DFT results

| Formula | Symmetry | System | expt. | Functional | Result |
|---|---|---|---|---|---|
| Ti3Ru | P4/mmm | - | - | GGA-PBEsol | density of electronic states g(E) within roughly 0.4 eV on either side of the Fermi level 1.173 states/eV per atom |
| ordered Sn0.25Si0.75 | P3m1, trigonal | Ge substituting for Si (site 3 of 9), 1 in 27 | - | GGA-PBEsol | density of electronic states g(E) within roughly 0.4 eV on either side of the Fermi level 0.139 states/eV per atom |
| In2RuY6 | P31m, trigonal | Cd substituting for In, 1 in 6 | - | TM | density of electronic states g(E) within roughly 0.4 eV on either side of the Fermi level 1.234 states/eV per atom |
| Al2CuNi | Fm-3m, cubic | - | - | HSE06 hybrid DFT | density of electronic states g(E) within roughly 0.4 eV on either side of the Fermi level 0.175 states/eV per atom |
| Nb5Te4 | I4/m, tetragonal | - | - | HISS | density of electronic states g(E) within roughly 0.4 eV on either side of the Fermi level 0.396 states/eV per atom |
| Co4Fe5Ni | P4/m, tetragonal | - | - | SOGGA | density of electronic states g(E) within roughly 0.4 eV on either side of the Fermi level 0.973 states/eV per atom; spin polarization near the Fermi level -67.85 %; largest on-site spin moment 2.715 Bohr magnetons |
| S2Se2SnTa | P-3m1, trigonal | - | - | revTPSS | density of electronic states g(E) within roughly 0.4 eV on either side of the Fermi level 0.296 states/eV per atom |
| Cr2B | I4/mcm | Fe substituting for Cr, 1 in 16 | - | DFT-LDA | density of electronic states g(E) within roughly 0.4 eV on either side of the Fermi level 0.833 states/eV per atom |
| BaPdSnSi2 | I4mm | Au substituting for Pd, 1 in 5 | - | GGA-PBEsol | density of electronic states g(E) within roughly 0.4 eV on either side of the Fermi level 0.328 states/eV per atom |
| Ga3Mg2Ru | R-3m, rhombohedral | neutral Ga-on-Ru antisite defect, 24-atom cell | - | TPSS | density of electronic states g(E) within roughly 0.4 eV on either side of the Fermi level 0.342 states/eV per atom |
| Fe5Al8 | I-43m | Be substituting for Fe (12-fold site), 1 in 10 | - | BEEF-vdW | density of electronic states g(E) within roughly 0.4 eV on either side of the Fermi level 0.571 states/eV per atom; spin polarization near the Fermi level -52.61 %; total magnetic moment per cell 12.32 Bohr magnetons; largest on-site spin moment 1.817 Bohr magnetons |
| Ta2WMo2Si3 | C2/c | Pb substituting for Ta, 1 in 8 | - | optB88-vdW | density of electronic states g(E) within roughly 0.4 eV on either side of the Fermi level 0.549 states/eV per atom |
| Co2CrZn2 | I4/mmm, tetragonal | - | - | vdW-DF-cx | density of electronic states g(E) within roughly 0.4 eV on either side of the Fermi level 0.759 states/eV per atom |
| AlMg6Zn | C2/m, monoclinic | Sn substituting for Zn, 1 in 4 | - | HSE06 hybrid DFT | density of electronic states g(E) within roughly 0.4 eV on either side of the Fermi level 0.325 states/eV per atom |
| P6Sc5Zr | C2/m, monoclinic | - | - | r²SCAN+SOC | density of electronic states g(E) within roughly 0.4 eV on either side of the Fermi level 0.180 states/eV per atom |
| Ti2In | Cmcm | Ga substituting for In, 1 in 12 | - | HISS | density of electronic states g(E) within roughly 0.4 eV on either side of the Fermi level 0.526 states/eV per atom |
| GdNiO3 | R-3c, rhombohedral | - | - | GGA-PBEsol | density of electronic states g(E) within roughly 0.4 eV on either side of the Fermi level 0.325 states/eV per atom; spin polarization near the Fermi level -10.71 %; Hill shear modulus 70.41 GPa; E_Hill 189.2 GPa; elastic tensor component C11 305.6 GPa; elastic tensor component C12 181.9 GPa |
| Ga3MgPt4Sr2 | P-4m2, tetragonal | - | - | HSE06 hybrid DFT | density of electronic states g(E) within roughly 0.4 eV on either side of the Fermi level 0.366 states/eV per atom |
| ZrTi6N7 | I4/mmm | Cl substituting for N (site 1 of 4), 14.3% Cl | - | HSE06 hybrid DFT | density of electronic states g(E) within roughly 0.4 eV on either side of the Fermi level 0.338 states/eV per atom |
| Y2Au4Zn5 | Fmmm | - | - | HSE06 hybrid DFT | density of electronic states g(E) within roughly 0.4 eV on either side of the Fermi level 0.283 states/eV per atom |
| CrN | I4/mmm, tetragonal | - | CrN (orthorhombic antiferromagnetic, Pnma): ordered moment = 2.36 μB (for Cr, neutron diffraction) | rVV10 | density of electronic states g(E) within roughly 0.4 eV on either side of the Fermi level 0.456 states/eV per atom; largest on-site spin moment 2.295 Bohr magnetons |
| Ba3O12Ta4 | Im-3m, cubic | S substituting for O, 8.33% S | - | rMS-RPBEl | density of electronic states g(E) within roughly 0.4 eV on either side of the Fermi level 0.204 states/eV per atom |
| CoMoNi2Si5 | I-4m2, tetragonal | neutral Mo-on-Co antisite defect, 45-atom cell | - | r²SCAN-L | density of electronic states g(E) within roughly 0.4 eV on either side of the Fermi level 0.403 states/eV per atom |
| AlB4Ti3 | Pmmm, orthorhombic | neutral B vacancy (8-fold site), 32-atom cell | - | r²SCAN+rVV10 | density of electronic states g(E) within roughly 0.4 eV on either side of the Fermi level 0.377 states/eV per atom |